First-principles data

crystal, symmetry, case, lab value, theory, remark, volume per atom [Å³ per atom]
Li2OsRuF12, "C2, #5", -, -, SevenNet-0 (machine-learned potential), -, 13.0
Tl3AsS3, "R3m, #160", +0.8% biaxial strain in the (0001) plane, unstrained Tl3AsS3 (R3m): volume 26.41 Å³/atom (diffraction), GGA-PBEsol, -, 25.8
Cs4CuAuAs2, "C2/m, #12", -, -, r2SCAN meta-GGA, -, 36.0
ordered In0.125Ga0.125Al0.75As, "Cm, #8", -, -, HSE06 hybrid DFT, -, 23.5
Ca3CuN2O, "P4/mmm, #123", -, -, GGA-PBEsol, -, 14.5
Ru3AlCo3, "R3m, #160", -, -, SevenNet-0 (machine-learned potential), not the ground state, 12.6
Na2LiAu3C6, "R32, #155", -, -, BEEF-vdW, -, 20.4
Al6Se5S, "P3m1, #156", at 0.5 GPa, -, r2SCAN+D4, -, 24.0